We ran LAK on cubic perovskite potassium trifluoromanganate and found that its G_iso is 31.6 GPa, its aggregate Young's modulus is 82.8 GPa, its isotropic Poisson's ratio is 0.310, its elastic stiffness c11 is 130 GPa, its elastic stiffness c12 is 43.9 GPa and its elastic stiffness c13 is 43.9 GPa. In experiments on KMnF3 (Pm-3m), the shear modulus is 30.96 GPa (cubic perovskite, 298 K, Hill average of single-crystal elastic constants, ultrasonic pulse), the Poisson's ratio is 0.294 (perovskite, single crystal, 298 K, Hill average of single-crystal constants, ultrasonic pulse), the C11 is 115.3 GPa (perovskite, 293 K, sound velocity) and the C12 is 40.5 GPa (perovskite, single crystal, 298 K, Brillouin light scattering). We ran r²SCAN0 on BaNaP3O9 (No. 19) and found that its enthalpy of formation is -2.69 eV per atom. When cristobalite-type boron orthophosphate (No. 82) is calculated with optB88-vdW, the cell length a is 4.332 Å and the c is 6.696 Å. In the lab, it shows a = 4.334 Å (high-cristobalite type). We ran RPA on MnP-type nickel monosilicide (on the r2SCAN structure) and found that its enthalpy of formation is -0.38 eV per atom. In experiments on it, the formation enthalpy is -86.3 kJ/mol. When Cu2ZnSnS4 (copper zinc tin sulphide) (No. 82) is calculated with LAK, the cell length a is 5.510 Å and the c is 10.991 Å. Experimentally, it has a = 5.427, c = 10.848 Å (kesterite, X-ray diffraction). When Cr3B4 (No. 71) is calculated with rev-vdW-DF2, the total magnetic moment per atom is 0.00 μB per atom. We ran r²SCAN+D3 on D023 HfAl3 (I4/mmm) and found that its enthalpy of formation is -0.45 eV per atom. In the lab, it shows a formation enthalpy of -148 kJ/mol (give or take 0.021, at 300 K, by direct drop calorimetry). We ran HSE06 on δ′-LiAl3 (Pm-3m) and found that its G_iso is 47.0 GPa, its aggregate Young's modulus is 114 GPa, its isotropic Poisson's ratio is 0.218, its elastic stiffness c11 is 148 GPa, its elastic stiffness c12 is 27.8 GPa and its elastic stiffness c13 is 27.8 GPa. When h-lutetium manganite (No. 185) is calculated with B3LYP, the cell volume per atom is 12.2 A^3/atom. Experimentally, LuMnO3 (P63cm) has a volume of 11.98 Å³/atom (diffraction). We ran r²SCAN+D3 on rock-salt strontium monotelluride and found that its cell volume per atom is 37.0 A^3/atom. We ran r²SCAN+rVV10 on CaI2 (calcium diiodide) (No. 164) and found that its cell length a is 4.468 Å and its c is 6.975 Å. When it is measured, a = 4.489, c = 6.964 Å (hexagonal). When MgCu2-type Fe2Zr is calculated with PBEsol, the cell length a is 6.923 Å. As measured, it has a = 7.04 Å (MgCu2 type (C15)). When Th2S3 (dithorium trisulfide) (No. 62) is calculated with B3LYP, the cell volume per atom is 24.5 A^3/atom. In experiments on it, the volume is 23.61 Å³/atom (diffraction). When HfGeO4 (I41/a) is calculated with LDA, the cell length a is 4.813 Å and the c is 10.368 Å. In the lab, HfGeO4 (I41/a) shows a = 4.862 Å (scheelite, X-ray diffraction). We ran vdW-DF2 on NaLiHSiB3O8 (P21/c) and found that its G_iso is 36.7 GPa, its aggregate Young's modulus is 91.4 GPa, its isotropic Poisson's ratio is 0.244, its elastic stiffness c11 is 128 GPa, its elastic stiffness c12 is 30.7 GPa and its elastic stiffness c13 is 17.2 GPa. When marcasite ruthenium diphosphide is calculated with HSE06, the cell length a is 5.087 Å and the lattice parameter b is 5.875 Å. When it is measured, a = 5.117, b = 5.891, c = 2.871 Å (diffraction, on the paper's own axes). When alpha-WB (I41/amd) is calculated with PBE0, the B_0 is 375 GPa. As measured, WB (I41/amd) has a bulk modulus of 381 GPa (powder, radial X-ray diffraction in a diamond anvil cell to 36 GPa). We ran PBEsol on tetragonal CsAuBr3 perovskite (I4/mmm) and found that its cell volume per atom is 33.0 A^3/atom. When Na2CdGe2Se6 (Cc) (on the r2SCAN+rVV10 structure) is calculated with HLE17, the theoretical E_g is 1.89 eV. We ran PBE0 on GaVNi2 (No. 225) and found that its cell volume per atom is 11.8 A^3/atom. Experimentally, it has a volume of 12.23 Å³/atom (diffraction). When FeSb2O4 (P42/mbc) is calculated with r²SCAN0, the cell length a is 8.645 Å and the c is 5.859 Å. In the lab, it shows a = 8.609, c = 5.917 Å (tetragonal). When CsCl-type ZnTm is calculated with HSE06, the cell volume per atom is 21.9 A^3/atom. Measurements on it find a volume of 21.70 Å³/atom (diffraction). When CoGa2O4 (cobalt gallate) (No. 74) is calculated with PBE+U, the enthalpy of formation is -1.89 eV per atom. We ran r²SCAN0 on Bi4O9B2 (No. 14) and found that its theoretical E_g is 5.08 eV. Measurements on it find a band gap of 3.02 eV.